We ran PET-OMat-S (machine-learned potential) on ordered Mg₀.₅Cd₀.₂₅Zn₀.₂₅O (R3̄m, no. 166) (5 GPa) and found that its volume per atom is 10.4 Å³ per atom. We ran r2SCAN on Cs3Au2I (Immm) (-1% uniaxial strain along [001]) and found that its volume per atom is 51.9 Å³ per atom. When CaPdZnGe (R3m, no. 160) is calculated with rVV10, the volume per atom is 21.2 Å³ per atom. When Ir₅Pt (Cmmm, no. 65) is calculated with vdW-DF2, the volume per atom is 16.1 Å³ per atom. When roquesite (CuInS₂) (+1% biaxial strain parallel to (001)) is calculated with PBEsol, the volume per atom is 20.9 Å³ per atom. In experiments on unstrained CuInS2 (I-42d), the volume is 21.20 Å³/atom (diffraction). We ran MS-PBEl on RbHgBiBr₆ (P312, no. 149) and found that its volume per atom is 42.4 Å³ per atom. When TaRuAl (Imma, no. 74) is calculated with optPBE-vdW, the volume per atom is 15.5 Å³ per atom. When TaSi3Ge4 (Pm) is calculated with PBEsol, the volume per atom is 22.5 Å³ per atom. We ran AM05 on RbF₂ (I4/mmm, no. 139) (under uniaxial strain of +1% in the [100] direction) and found that its volume per atom is 19.5 Å³ per atom. When TiPdAl (P63/mmc) is calculated with HSE06, the volume per atom is 15.1 Å³ per atom. We ran PBEsol on In₅AlN₃P₃ (P3m1, no. 156) and found that its volume per atom is 19.2 Å³ per atom. We ran LDA on LuOsH₆ (R3̄m, no. 166) and found that its volume per atom is 7.5 Å³ per atom. We ran PET-OMAD-S (machine-learned potential) on BaSnZnSb₂ (Cmc2₁, no. 36) (3 GPa) and found that its volume per atom is 27.7 Å³ per atom. We ran PBEsol on ordered In₀.₂₅Al₀.₇₅P₀.₅As₀.₅ (Amm2, no. 38) (under uniaxial strain of +1.2% in the [100] direction) and found that its volume per atom is 22.9 Å³ per atom. When TaAl₂ (Cmmm, no. 65) is calculated with PBEsol, the volume per atom is 15.8 Å³ per atom. We ran r2SCAN on Sn₇Se₂Te₅ (C2/m, no. 12) and found that its volume per atom is 30.9 Å³ per atom.